- ordered SnSe₁.₂₅S₀.₇₅ [#8]: PBE+D3(BJ) unit-cell parameter a 13.07 Å, cell parameter along the b axis 7.553 Å, lattice parameter c 5.950 Å, crystal density 5.462 g/cm³, average nearest-neighbor distance 2.652 Å, interaxial angle β in the conventional cell 90.31 deg
- Mn₃CoNi₄ [#65], ε_biax = +0.8% in the (001) plane: PBE unit-cell parameter a 5.339 Å, cell parameter along the b axis 13.66 Å, lattice parameter c 2.644 Å, crystal density 7.897 g/cm³, average nearest-neighbor distance 2.518 Å, shortest bond length from Co to its first coordination sphere 2.502 Å
- ordered VS₀.₅Se₁.₅ [#156], ε_biax = +2% in the (0001) plane: PBE+D3(BJ) unit-cell parameter a 3.320 Å, lattice parameter c 11.99 Å, crystal density 5.379 g/cm³, average nearest-neighbor distance 2.452 Å, shortest bond length from V to its first coordination sphere 2.366 Å, largest V–ligand distance in the first coordination shell 2.514 Å
- ordered TiGa₀.₅Al₀.₅ [#25], +1.5% axial strain in the [100] direction: LDA unit-cell parameter a 2.804 Å, cell parameter along the b axis 5.511 Å, lattice parameter c 11.72 Å, crystal density 5.293 g/cm³, average nearest-neighbor distance 2.745 Å, shortest bond length from Ti to its first coordination sphere 2.738 Å
- WMoS2Se2 [Pm], -0.5% biaxial strain in the (001) plane: PBE+D3(BJ) unit-cell parameter a 5.532 Å, cell parameter along the b axis 3.198 Å, lattice parameter c 12.54 Å, crystal density 7.513 g/cm³, average nearest-neighbor distance 2.441 Å, shortest bond length from Mo to its first coordination sphere 2.398 Å
- Ge₅Si₇ [#25]: PBEsol unit-cell parameter a 3.918 Å, cell parameter along the b axis 3.921 Å, lattice parameter c 16.57 Å, crystal density 3.651 g/cm³, average nearest-neighbor distance 2.388 Å
- TiMoS₂Te₂ [#187]: PBE+D3(BJ) unit-cell parameter a 3.401 Å, lattice parameter c 12.41 Å, crystal density 6.184 g/cm³, average nearest-neighbor distance 2.579 Å, shortest bond length from S to its first coordination sphere 2.453 Å, largest S–ligand distance in the first coordination shell 2.453 Å
- GeC [#194], P63/mmc before relaxation: r2SCAN+D3(BJ) unit-cell parameter a 3.210 Å, lattice parameter c 7.983 Å, crystal density 3.946 g/cm³, average nearest-neighbor distance 1.853 Å, minimum nearest-neighbour distance for Ge 1.853 Å
- ordered Ta₀.₅Nb₀.₅N [#38], +0.5% axial strain in the [100] direction: r²SCAN unit-cell parameter a 5.640 Å, cell parameter along the b axis 2.958 Å, lattice parameter c 15.37 Å, crystal density 11.73 g/cm³, average nearest-neighbor distance 2.203 Å, shortest bond length from N to its first coordination sphere 2.192 Å
- Al₄PAs₂Sb [#6], +0.8% axial strain in the [001] direction: PBEsol unit-cell parameter a 5.708 Å, cell parameter along the b axis 4.064 Å, lattice parameter c 8.206 Å, crystal density 3.581 g/cm³, average nearest-neighbor distance 2.451 Å, shortest bond length from As to its first coordination sphere 2.450 Å
- AgCu₅Sb₂ [#38], ε_biax = -2% in the (001) plane: PBE unit-cell parameter a 4.123 Å, cell parameter along the b axis 5.604 Å, lattice parameter c 11.19 Å, crystal density 8.600 g/cm³, average nearest-neighbor distance 2.596 Å, shortest bond length from Sb to its first coordination sphere 2.697 Å
- SnSi7 [Pm]: PBE unit-cell parameter a 7.934 Å, cell parameter along the b axis 3.963 Å, lattice parameter c 11.90 Å, crystal density 2.966 g/cm³, average nearest-neighbor distance 2.394 Å, interaxial angle β in the conventional cell 109.4 deg
- Ge₂V₂Te₅ [#164], ε_biax = -0.5% in the (0001) plane: rVV10 unit-cell parameter a 4.103 Å, lattice parameter c 16.69 Å, crystal density 6.041 g/cm³, average nearest-neighbor distance 2.864 Å, shortest bond length from Ge to its first coordination sphere 2.982 Å, largest Ge–ligand distance in the first coordination shell 3.016 Å
- Hf₅NbCN₅ [#156], P = 4 GPa: PBE unit-cell parameter a 3.201 Å, lattice parameter c 15.61 Å, crystal density 12.80 g/cm³, average nearest-neighbor distance 2.250 Å, shortest bond length from Nb to its first coordination sphere 2.246 Å, largest Nb–ligand distance in the first coordination shell 2.250 Å
- SnWO₅ [#6], ε_biax = +1.5% in the (010) plane: r²SCAN unit-cell parameter a 3.850 Å, cell parameter along the b axis 3.766 Å, lattice parameter c 6.796 Å, crystal density 6.505 g/cm³, average nearest-neighbor distance 1.894 Å, shortest bond length from W to its first coordination sphere 1.804 Å
- Mg3Al2O6 [R3m]: PBEsol unit-cell parameter a 3.148 Å, lattice parameter c 40.42 Å, crystal density 3.202 g/cm³, average nearest-neighbor distance 1.920 Å, shortest bond length from O to its first coordination sphere 1.817 Å, largest O–ligand distance in the first coordination shell 2.034 Å
- Bi₂Te₂Se [#166]: PBE+D3(BJ) unit-cell parameter a 4.298 Å, lattice parameter c 29.74 Å, crystal density 7.874 g/cm³, average nearest-neighbor distance 3.058 Å, shortest bond length from Se to its first coordination sphere 3.085 Å, largest Se–ligand distance in the first coordination shell 3.085 Å [observed: a = 4.281, c = 29.922 Å (powder X-ray diffraction), density = 7.5 g/cm³ (kawazulite)]
- LiC [#71]: PBE unit-cell parameter a 3.631 Å, cell parameter along the b axis 4.846 Å, lattice parameter c 5.385 Å, crystal density 1.328 g/cm³, average nearest-neighbor distance 1.732 Å, shortest bond length from Li to its first coordination sphere 2.206 Å [observed: a = 3.656, b = 4.834, c = 5.442 Å (single crystal, powder X-ray diffraction, on the paper's own axes), density = 1.31 g/cm³ (orthorhombic, X-ray)]
- TlMnNiF₆ [#74]: PBE+U unit-cell parameter a 7.214 Å, cell parameter along the b axis 7.748 Å, lattice parameter c 10.13 Å
- Mo3ReS8 [Pmm2], -1% uniaxial strain along [100]: PBE+D3(BJ) unit-cell parameter a 3.101 Å, cell parameter along the b axis 12.06 Å, lattice parameter c 5.461 Å, crystal density 5.938 g/cm³, average nearest-neighbor distance 2.389 Å, shortest bond length from Mo to its first coordination sphere 2.392 Å
- Rb4NCl [C2/m], -3.6% biaxial strain in the (001) plane: PBEsol unit-cell parameter a 14.44 Å, cell parameter along the b axis 4.357 Å, lattice parameter c 8.324 Å, crystal density 2.514 g/cm³, average nearest-neighbor distance 2.874 Å, shortest bond length from N to its first coordination sphere 2.773 Å
- BiSb3SeTe5 [Cm], -3% biaxial strain in the (100) plane: PBE+D3(BJ) unit-cell parameter a 20.61 Å, cell parameter along the b axis 4.129 Å, lattice parameter c 7.150 Å, crystal density 7.096 g/cm³, average nearest-neighbor distance 2.983 Å, shortest bond length from Bi to its first coordination sphere 3.041 Å
- K₂TiMoS₆ [#123], P = 6 GPa: r²SCAN unit-cell parameter a 4.667 Å, lattice parameter c 9.315 Å, crystal density 3.392 g/cm³, average nearest-neighbor distance 2.514 Å, ⟨d⟩ from the Ti site to its 6 NNs 2.338 Å
- Li₃FeF₆ [#148]: PBE+U unit-cell parameter a 8.598 Å, lattice parameter c 10.23 Å